DFT results

KZr2Se4 [Pnma] by r2SCAN+rVV10 => average volume per atom 24.9 Å³/atom
potassium magnesium bismuth telluride KMg2BiTe [No. 58] by HSE06+D3 => average volume per atom 31.4 Å³/atom
Zr2Ni5Rh intermetallic [No. 38] by DFT-r2SCAN => average volume per atom 13.3 Å³/atom
nickel indium germanide Ni3In2Ge [No. 191] by DFT-r2SCAN => average volume per atom 16.1 Å³/atom
NiTa2O6 (nickel tantalate) [No. 150] by r2SCAN+U => average volume per atom 11.0 Å³/atom [measured: NiTa2O6 (P42/mnm): volume = 11.33 Å³/atom (diffraction)]
indium tin oxide In2Sn2O7 [No. 62] by DFT-r2SCAN => average volume per atom 12.2 Å³/atom
TaNCl2 [No. 12] by r2SCAN+rVV10 => average volume per atom 23.4 Å³/atom
iron cobalt silicide Fe8Co2Si [No. 12] by DFT-r2SCAN => average volume per atom 11.5 Å³/atom